formula & symmetry & system & observed & functional & remark & result \\
\hline
YSe & Immm & - & YSe (Fm-3m): volume = 23.19 Å³/atom (diffraction) & PET-MAD-S 1.6 (machine-learned potential) & - & volume per atom 24 A^3/atom \\
CaCrO4(110) surface & I41/amd, no. 141 & film thickness 7.8 Å & - & PBE & doubtful & ionization potential (IP) 7.4 eV \\
4H-GaSe & - & atomically thin sheet, 3 monolayers & - & PBE+D3(BJ) & - & cleavage energy 0.3 J m⁻² \\
Bi3SbTe6 & Cm, no. 8 & atomically thin sheet, 2 monolayers & - & PBE+D3(BJ) & - & cleavage energy 0.5 J m⁻² \\
InGaAl2N4 & P-42m & - & - & RPBE+D3 & - & computed widest gap in the density of states around E_F 1.826 eV; computed HOMO-LUMO energy gap ΔE_HL 1.826 eV \\
MgTaNbO6(001) surface & P-421m, no. 113 & film thickness 9.2 Å & - & PBEsol & - & surface energy σ 2.0 J m⁻² \\
Pt7Au & Fm-3m, no. 225 & Pb replacing Pt (Pb(Pt)) (next to 12 Pt), substitution level 1/28 & - & PBEsol & - & average DOS within approximately ±0.4 eV of the Fermi level 1.157 states/eV per atom \\
In2AsSb & Cm & (010) surface, 5.7 Å film & - & PBE & - & work function φ 4.3 eV \\
Ge & - & - & shear modulus = 53 GPa, Young's modulus = 130 GPa, C11 = 129.8 GPa (single crystal, 298 K), C12 = 48.3 GPa (single crystal, 300 K), C44 = 68 GPa (single crystal, 298 K, adiabatic) & PBE & - & average DOS within approximately ±0.4 eV of the Fermi level 0.033 states/eV per atom; G_VRH 44.00 GPa; Young's modulus E in the Hill approximation 105.8 GPa; elastic stiffness constant C11 103.3 GPa; elastic stiffness constant C12 37.02 GPa; elastic stiffness constant C44 53.19 GPa \\
Zn2SSe & Pmc21 & - & - & PBEsol & - & low-frequency dielectric constant 9 \\
SnGe2Si9 & P31m, no. 157 & - & - & r2SCAN & - & empirically estimated Vickers hardness 9.219 GPa; polycrystalline longitudinal sound velocity 7.111 km/s; speed of sound (shear waves, polycrystal) 4.292 km/s; θ_D from the mean sound velocity 507.5 K \\
TlAuP2(11-20) surface & R3m, no. 160 & film thickness 6.1 Å & - & PBEsol & - & computed energy band gap 0.0 eV \\